Calculated properties

compound	case	method	remark	highest Γ-point phonon frequency [cm⁻¹]	observed
rock salt CsF	ε<sub>biax</sub> = +2% in the (001) plane	PBEsol+D3	without LO-TO splitting	142	CsF (Fm-3m): highest zone-centre phonon 127 cm⁻¹ (film, far-infrared transmission)